We ran PET-MAD-S 1.6 (machine-learned potential) on orthorhombic Ca2SnO4 [Pbam] (+1% equibiaxial strain in (100)) and found that its volume per atom is 13 A^3/atom. In the lab, unstrained Ca2SnO4 (Pbam) shows a volume of 13.02 Å³/atom (diffraction).
We ran DSH on tetragonal AgZnNbO4 [I-4] and found that its calculated bandgap is 5.2 eV.
When hexagonal Sc3RuIr2In3 [P-62m] is calculated with GGA-PBEsol, the volume per atom is 18 A^3/atom.
When monoclinic ordered LiSn0.5Ge0.5S2 [Cm] (under biaxial strain of -1.5% in the (100) plane, other dimensions fixed) is calculated with SCAN+rVV10 (remark: doubtful), the conduction-band effective mass is 0.48 m₀.
When triclinic AgInTeSe [P1] (P1 ordered phase, 58% dissimilar pairs) is calculated with HSE, the ρ is 5.726 g/cm3, the average nearest-neighbor distance is 2.677 angstrom, the cell parameter a is 7.598 angstrom, the b is 7.667 angstrom and the unit-cell edge length c is 8.984 angstrom.
When tetragonal ZrCr2Pd9 [P4/mmm] is calculated with LDA, the electronic density of states near the Fermi level (within about 0.4 eV) is 0.912 states/eV per atom, the spin polarization ratio near the Fermi energy is 53.82 % and the largest on-site spin moment is 2.658 μ_B.
We ran r²SCAN on monoclinic IrCo2AgAl4 [C2] (remark: doubtful: it includes the strain energy of another functional's geometry) and found that its ΔEf is -0.5 eV per atom.
When tetragonal Cu2ZnGaTe4 [I-4] (ε = +1% along [100], all other strain components zero) is calculated with GGA-PBEsol, the electronic density of states near the Fermi level (within about 0.2 eV) is 0.424 states/eV per atom, the strain energy Es is 0.761 meV atom⁻¹ and the uniaxial tensile stress (negative in compression) is 0.881 GPa.
We ran LDA on beta-SnSe [Cmcm] (at 1 GPa) and found that its calculated bandgap is 0.0 eV. Experimentally, SnSe (orthorhombic (GeS-type, Pnma)) at ambient pressure has a band gap of 0.99 eV (single crystal, 20 K, x-polarised optical absorption).
When rhombohedral Nb2Os3Sn2 [R3m] is calculated with GGA-PBEsol (remark: doubtful: the gap is so narrow that the bands may be crossed or inverted), the calculated bandgap is 0.0 eV.
When trigonal Zr3Pt2NiGe3 [P3m1] is calculated with MS2 (remark: doubtful: it includes the strain energy of another functional's geometry), the ΔEf is -1.0 eV per atom.
We ran GGA-PBEsol on ScMnNS [P4/mmm] and found that its bulk elastic modulus is 123 GPa.
When In2BP2As [I-4m2] is calculated with GGA-PBEsol, the ΔEf is 0.1 eV per atom.
We ran HSE on epsilon-Ti2N (-1.2% equibiaxial strain in (100)) and found that its calculated bandgap is 0.0 eV.
We ran PET-OMat-S (machine-learned potential) on rhombohedral Zr4Ir2Co [R-3m] and found that its ΔEf is -0.6 eV per atom.
We ran PBEsol+D3(BJ) on rhombohedral CB4Cl6O [R3m] (applied [0001]–[11-20] shear of +1.5%) and found that its calculated bandgap is 4.0 eV.